Calculated properties

[LDA] matlockite-type BaFCl in #129, at 3 GPa: volume per atom = 20.7 Å3/atom; vs experiment: BaFCl (P4/nmm) at ambient pressure: volume 23.56 Å³/atom (diffraction)
[LDA] tetragonal ZrNi2Si2 in #139: volume per atom = 13.1 Å3/atom; vs experiment: volume 13.61 Å³/atom (diffraction)